{"formula": "rhombohedral yttrium oxide fluoride", "sg": "#166", "case": "+2.4% isotropic strain within the (0001) plane", "xc": "PET-MAD-S 1.6 (machine-learned potential)", "average volume per atom [Å³/atom]": 13.5, "observed": "unstrained YOF (R-3m): volume = 13.10 Å³/atom (diffraction)"}
{"formula": "Al4NiPtRu2", "sg": "#166", "xc": "revTPSS", "average volume per atom [Å³/atom]": 13.0}
{"formula": "Ba5Fe4CO13", "sg": "Pm", "xc": "PBE+U", "average volume per atom [Å³/atom]": 14.7}
{"formula": "anatase titania", "sg": "#141", "xc": "PET-OMAD-S (machine-learned potential)", "average volume per atom [Å³/atom]": 11.3, "observed": "volume = 11.36 Å³/atom (diffraction)"}
{"formula": "ordered NbW0.5Mo0.5", "sg": "#10", "case": "-2.4% isotropic strain within the (100) plane", "xc": "r2SCAN", "average volume per atom [Å³/atom]": 16.5}
{"formula": "Ga3Al3P4As2", "sg": "Pmm2", "case": "+1% uniaxial strain along [010]", "xc": "SevenNet-l3i5 (machine-learned potential)", "average volume per atom [Å³/atom]": 21.8}
{"formula": "cotunnite-type SnCl2", "sg": "Pnma", "case": "+4.5% biaxial strain in the (100) plane", "xc": "rev-vdW-DF2", "average volume per atom [Å³/atom]": 27.2, "observed": "unstrained SnCl2 (Pnma): volume = 26.49 Å³/atom (diffraction)"}
{"formula": "O6Sr2TeZn", "sg": "#12", "xc": "PBEsol", "average volume per atom [Å³/atom]": 12.5}
{"formula": "NbO4V", "sg": "#65", "case": "+1% isotropic strain within the (001) plane", "xc": "PBEsol", "average volume per atom [Å³/atom]": 10.9}
{"formula": "TiTaNbCo9", "sg": "P4mm", "xc": "PBEsol", "average volume per atom [Å³/atom]": 11.3}
{"formula": "Ag2AlGaS4", "sg": "#82", "case": "+2.4% isotropic strain within the (001) plane", "xc": "PET-OMAD-S (machine-learned potential)", "average volume per atom [Å³/atom]": 21.0}
{"formula": "CdZnS2", "sg": "P63mc", "xc": "PBEsol", "average volume per atom [Å³/atom]": 21.9}